DFT results

formula, space group, system, observed, theory, computed Eg [eV]
MgAgSn, F-43m, -, -, HSE, 0.00
WTiS2Se2, P-6m2, -, -, optB88-vdW, 0.00
ordered Mg0.25Zn0.75Te, P-4m2, -, "Mg0.25Zn0.75Te (alloy, F-43m): band gap 2.4 eV (UV-vis-NIR transmittance)", DD-r²SCANH, 2.78
NbSb4, C2/c, -, -, r²SCAN, 0.00
RbCdGaBr6, P312, at the lattice parameters of RbCdInBr6, -, DD-RSH-CAM, 5.26
Ni4N, Pm-3m, "ε_biax = +2.4% in the (001) plane, all other strains zero", -, r²SCAN, 0.00
SiO2, C2, -, "SiO2 (amorphous, fused silica): band gap 9.0 eV (298 K)", HSE, 7.44
Mg3CdO4, Pmmm, "+1.5% uniaxial strain along [100], other dimensions held", -, DD-RSH-CAM, 4.93